monoclinic AlBO3 [C2/c] was studied in r2SCAN, where its bulk modulus equals 265 GPa. In experiments on AlBO3 (R-3c), the bulk modulus is 207.2 GPa (synchrotron powder XRD in a diamond anvil cell at room temperature).

monoclinic Ag3CuF6 [P2_1/c] was studied in r2SCAN, where its bulk modulus equals 77 GPa.

Within r2SCAN, monoclinic Hf2NbO6 [P2_1/c] is found to have a theoretical band gap of 1.0 eV.

monoclinic YCo3Ti2N4 [P2/m] was studied in r2SCAN, where its theoretical band gap equals 0.0 eV.

Within r2SCAN, orthorhombic MnPd4H [C222] is found to have a volume of 13 Å³/atom.

Within r2SCAN+U+rVV10, trigonal Cu3FeGaRh3O9 [P3m1] is found to have a theoretical band gap of 1.1 eV.

Within r2SCAN, a (10-11) slab of hexagonal V2GaC [P6_3/mmc] is found to have a surface energy of 2.3 J/m2.

Within r2SCAN, cubic Mn2RuGa is found to have a volume of 14 Å³/atom.

The (001) surface of Co2Zn2Al [I4/mmm] was studied in r2SCAN+rVV10, where its work function equals 3.9 eV.

Within r2SCAN, tetragonal Ga2WN4 [I-42d] is found to have a density of 7.19 g/cm³, an energy above competing phases of 130 meV/atom and a cohesive energy of 5.13 eV/atom.

tetragonal Cu6In [P4/nmm] was studied in r2SCAN, where its net magnetic moment equals 0.0 μB/atom.

monoclinic La2MgMoO6 [P2_1/c] was studied in r2SCAN, where its bulk modulus equals 157 GPa.

Ca5MgFe4(CO2)2(CO3)12 [P-1] (transition: either) was studied in HSE06 fit to orders, where its Curie-Weiss temperature by the fit to orders in HSE06 equals -56 K.

Within r2SCAN, a (01-11) slab of trigonal Rb4Ba6Ni5Ir5O30 [P-3m1] (remark: may be polar) is found to have a surface energy of 0.7 J/m2.

Within r2SCAN, tetragonal AgScS2 [I4_1md] is found to have a density of 4.58 g/cm³, an energy above competing phases of 47 meV/atom and a cohesive energy of 4.58 eV/atom.

Within r2SCAN, Zn2SiO4 [I4/mmm] (no spin) is found to have a formation energy of -1.8 eV/atom. As measured, Zn2SiO4 (R-3) has a formation enthalpy of -1644 kJ/mol.

Within r2SCAN+U, triclinic CuFeGa4O8 [P-1] is found to have a net magnetic moment of 0.0 μB/atom.

Within r2SCAN, rhombohedral Ce2Co3Al [R-3m] is found to have a density of 8.53 g/cm³, an energy above competing phases of 134 meV/atom, a cohesive energy of 4.46 eV/atom and a states at Fermi level of 1.21 per eV per atom.

tetragonal Mg2ZrO4 [P-4m2] was studied in r2SCAN, where its volume equals 11 Å³/atom.

Within r2SCAN, orthorhombic NbAs [Pnma] is found to have a net magnetic moment of 0.0 μB/atom.

orthorhombic Sc2Te2S [Pbcn] was studied in r2SCAN+rVV10, where its net magnetic moment equals 0.0 μB/atom.

Within r2SCAN, a (120) slab of monoclinic Zn3Fe2GeS8 [Pc] (remark: perhaps lowered by a distortion) is found to have a surface energy of 0.6 J/m2.

Within revTPSS, tetragonal Sr4Ti3VN8 [P4mm] is found to have a net magnetic moment of 0.0 μB/atom.

Within PBEsol+DMFT at 600 K, paramagnetic, cubic Li3TiN2 [Ia-3] (double counting: following, bands: pbesol, kelvin: 600) is found to have a paramagnet's gap by DMFT of 0.0 eV, a mass enhancement by DMFT of 1.20, an electronic heat capacity coefficient γ by DMFT, per formula unit of 7.4 mJ/(mol K²), a paramagnet's largest lasting local moment along one axis by DMFT of 0.20 μB and a largest instantaneous local moment along one axis by DMFT of 1.44 μB.

Within r2SCAN, Sr5C2Te [Cmmm] is found to have a volume of 31 Å³/atom.

orthorhombic Cd2AlAsS2 [Imm2] was studied in r2SCAN+rVV10, where its theoretical band gap equals 1.7 eV.

tetragonal SiSe2 [I-42d] was studied in diffusion Monte Carlo on cohesion (with LDA's fixed nodes, against r2SCAN), where its correction by diffusion Monte Carlo to the cohesive energy equals 0.04 eV per atom.

monoclinic Y8MnFe3Sc3AlO24 [Cc] was studied in r2SCAN, where its formation energy equals -3.3 eV/atom.

orthorhombic CaAl2HfO6 [Pnnm] was studied in r2SCAN, where its formation energy equals -3.4 eV/atom.

trigonal Ca2YP [P3m1] was studied in r2SCAN, where its largest atomic moment equals 0.06 μB, its magnetisation equals 0.01 T and its size of the spin polarisation at Fermi level equals 35 %.

rhombohedral Ti4Mn4N [R-3m] was studied in PBEsol, where its formation energy equals -0.6 eV/atom.

rhombohedral WIr3Si4 [R3] was studied in r2SCAN, where its density equals 12.80 g/cm³, its energy above competing phases equals 220 meV/atom, its cohesive energy equals 6.40 eV/atom and its states at Fermi level equals 0.46 per eV per atom.